{"compound": "monostrontium ruthenate", "space_group": "Imma, orthorhombic", "method": "DFT (PBEsol)", "V/N [Å3/atom]": 11.9, "expt.": "SrRuO3 (Pnma): volume 12.08 Å³/atom (diffraction)"}
{"compound": "Bi2 S1 Se2", "space_group": "Cm, monoclinic", "method": "vdW-DF-cx", "V/N [Å3/atom]": 27.4}
{"compound": "Ag5 Mg1 Pd6", "space_group": "Cmmm, orthorhombic", "method": "r2SCAN meta-GGA", "V/N [Å3/atom]": 15.9}
{"compound": "Bi2Te3", "space_group": "Cm", "method": "rVV10", "V/N [Å3/atom]": 36.6, "expt.": "Bi2Te3 (R-3m): volume 33.95 Å³/atom (diffraction)"}
{"compound": "Co2 Ge2 W1", "space_group": "Fmmm, orthorhombic", "method": "WC", "V/N [Å3/atom]": 13.4}
{"compound": "Hf1 Mo1 N4 Ti2", "space_group": "P2/m, monoclinic", "method": "r2SCAN meta-GGA", "V/N [Å3/atom]": 10.2}
{"compound": "Rh3Cu4Ni", "space_group": "Cmmm", "method": "SevenNet-l3i5 (machine-learned potential)", "V/N [Å3/atom]": 12.8}
{"compound": "Ba2 O5 Ru1 Sr1", "space_group": "Immm, orthorhombic", "method": "DFT (PBEsol)", "V/N [Å3/atom]": 15.6}
{"compound": "YInI6", "space_group": "C2", "method": "rVV10", "V/N [Å3/atom]": 41.1}
{"compound": "VPtGa", "space_group": "I4mm", "method": "r2SCAN+SOC", "V/N [Å3/atom]": 14.1}
{"compound": "Ga1 Ir3 Zn2", "space_group": "Cmmm, orthorhombic", "method": "DFT (PBEsol)", "V/N [Å3/atom]": 13.5}
{"compound": "Au1 Cu3 Ir2 Ni10", "space_group": "Pmmm, orthorhombic", "method": "SevenNet-l3i5 (machine-learned potential)", "V/N [Å3/atom]": 11.9}
{"compound": "Al2 Ca2 Mg1 Tl4", "space_group": "C2/m, monoclinic", "method": "r2SCAN+rVV10", "V/N [Å3/atom]": 25.0}
{"compound": "ordered Hf0.5Zr0.5SeH2", "space_group": "Pm, monoclinic", "method": "PET-OMAD-S (machine-learned potential)", "V/N [Å3/atom]": 11.7}
{"compound": "Au1 Zr3", "space_group": "P4/mmm, tetragonal", "method": "DFT (PBEsol)", "V/N [Å3/atom]": 20.8, "expt.": "Au1 Zr3 (Pm-3n): volume 20.64 Å³/atom (diffraction)"}
{"compound": "Co4 Ni3", "space_group": "Immm, orthorhombic", "method": "SevenNet-l3i5 (machine-learned potential)", "V/N [Å3/atom]": 10.8}
{"compound": "B2 PdIn", "method": "r2SCAN-L", "V/N [Å3/atom]": 17.8}
{"compound": "B1 Rh6 Zn5", "space_group": "Immm, orthorhombic", "method": "PET-OMat-S (machine-learned potential)", "V/N [Å3/atom]": 13.2}
{"compound": "F1 Mn1 Se1", "space_group": "P3m1, trigonal", "method": "rVV10", "V/N [Å3/atom]": 17.8}
{"compound": "Ag1 La1 Mg1 Y1", "space_group": "P4mm, tetragonal", "method": "DFT (PBEsol)", "V/N [Å3/atom]": 26.2}
{"compound": "Bi2 Mo1 O6", "space_group": "Aea2, orthorhombic", "method": "DFT (PBEsol)", "V/N [Å3/atom]": 13.8, "expt.": "Bi2 Mo1 O6 (Pca21): volume 13.64 Å³/atom (diffraction)"}
{"compound": "BaIrSbO6", "space_group": "P312", "method": "HISS", "V/N [Å3/atom]": 15.3}
{"compound": "Sc2Pd2Pb", "space_group": "P4/mbm", "method": "DFT (PBEsol)", "V/N [Å3/atom]": 19.0}
{"compound": "Al1 As2 In5 P2 Sb2", "space_group": "Pm, monoclinic", "method": "r2SCAN meta-GGA", "V/N [Å3/atom]": 28.7}